Computed values

We ran MACE-MPA-0 (machine-learned potential) on NiZn₄Zr₅ (space group P4/mmm) (+1.6% biaxial strain in the (001) plane) and found that its ΔE vs. the undeformed cell is 2.894 meV per atom and its ⟨σ_∥⟩ (tension positive) is 1.607 GPa.

We ran DFT-LDA on HfCl4 (space group P2/c) (+1% biaxial strain in the (001) plane) and found that its electron effective mass m* is 2.52 m_e.

In experiments on unstrained Al4C5Zr2 (R3m), the volume is 11.86 Å³/atom (diffraction). We ran r2SCAN meta-GGA on Al₄C₅Zr₂ (space group R3̄m) (+1.5% uniaxial strain along [1-100]) and found that its mean atomic volume is 12.1 A^3/atom.

When Cu₂HfMnS₄ (space group I4̄2m) (+1% biaxial strain in the (010) plane) is calculated with LC-ωPBE, the largest local magnetic moment (spin contribution) is 4.483 μB.

We ran DFT (PBEsol) on Fe₂MnPd₅Pt₂ (space group P4mm) (-2.4% biaxial strain in the (001) plane) (remark: doubtful) and found that its density of states N(E) averaged over approximately E_F ± 0.2 eV is 1.028 states/eV per atom, its spin polarisation near the Fermi level is -22.00 % and its ΔE vs. the undeformed cell is 13.58 meV per atom.

We ran r2SCAN meta-GGA on As₃Ge₂Hg₂P (space group P1) and found that its energy relative to the C2 ordering with 50% unlike pairs is 1.353 meV per atom.

We ran rVV10 on VNiCl4I2 (space group C2/m) and found that its mean atomic volume is 26.7 A^3/atom.

When ordered In₀.₅Ga₀.₅As (space group R3̄m) (-0.75% biaxial strain in the (11-20) plane) is calculated with DFT (PBEsol), the mean atomic volume is 20.5 A^3/atom.

We ran TM on GaTi₂Zn (space group P4/mmm) (+3.6% biaxial strain in the (001) plane, other dimensions held) and found that its calculated VBM–CBM gap is 0.00 eV.

When a nanosheet of plutonium(III) bromide (PuBr₃) is calculated with PBEsol+U, the net magnetic moment μ is 1.25 μB/atom.

We ran DFT (PBEsol) on LaCoPtSi2 (space group P4/nmm) and found that its bulk elastic modulus is 148 GPa.

We ran PET-MAD-S 1.6 (machine-learned potential) on AlBa₃GaSn₂ (space group Imm2) and found that its heat of formation is -0.71 eV atom⁻¹.